Q: What does vdW-DF-C09 give for a two-dimensional structure of AlIn2Se3 (P1) (1 layer)?
A: The IP is 5.86 eV.

Task: estimate the DFT-r2SCAN result for tellurium-site iodine (next to 1 Bi and 5 Sn) in Sn4BiTe5 (I4/m) (1 in 15).
Answer: average DOS within approximately ±0.4 eV of the Fermi level 0.437 states/eV per atom

Task: estimate the DFT (LDA) result for a (10-10)-oriented ZrTa2 surface (P63/mmc) (14.4 Å film) (remark: doubtful: it includes the strain energy of another functional's geometry).
Answer: surface energy per unit area 2.43 J/m²

Q: What does OFR2 give for In substituting for Nb in NbAu2 (P6/mmm) (1 in 9)?
A: The average DOS within approximately ±0.4 eV of the Fermi level is 0.467 states/eV per atom.

Q: What does DFT-r2SCAN give for a (110)-oriented W5Cr surface (C2/m) (8.9 Å film)?
A: The theoretical E_gap is 0.00 eV.

Task: estimate the TM result for AlB2-type scandium diboride.
Answer: average DOS within approximately ±0.4 eV of the Fermi level 0.294 states/eV per atom

Task: estimate the N12-SX result for a (10-11)-oriented Sr4Te3 surface (R-3m) (11.9 Å film).
Answer: work function 2.89 eV

Task: estimate the DD-r²SCANH result for chalcopyrite magnesium silicon arsenide.
Answer: theoretical widest DOS gap near the Fermi level E_F 2.074 eV and theoretical energy of the lowest unoccupied state relative to the highest occupied state 2.074 eV
In the lab, it shows an optical gap of 1.83 eV (at an unstated temperature).

Task: estimate the DFT (LDA) result for nitrogen-site oxygen in pyrite-type GeN2 (1 in 16) (remark: doubtful: it includes the strain energy of another functional's geometry).
Answer: energy of substitution -0.15 eV

Q: What does optB88-vdW give for a neutral Se-on-Pb antisite in Cs2SrPb2Se4 (C2/m) (27-atom cell, from the pure elements) (remark: doubtful: it includes the strain energy of another functional's geometry)?
A: The energy of formation is 1.32 eV.

Q: What does r²SCAN-L give for Hf3S4Te2 (C2/m) (remark: doubtful: the average over energy may be far from the value at the Fermi level itself, and can even change the other way)?
A: The average DOS within approximately ±0.4 eV of the Fermi level is 0.135 states/eV per atom.

Task: estimate the DFT-r2SCAN result for titanium-site zirconium in MgTi3N (R-3m) (1 in 21).
Answer: average DOS within approximately ±0.4 eV of the Fermi level 0.703 states/eV per atom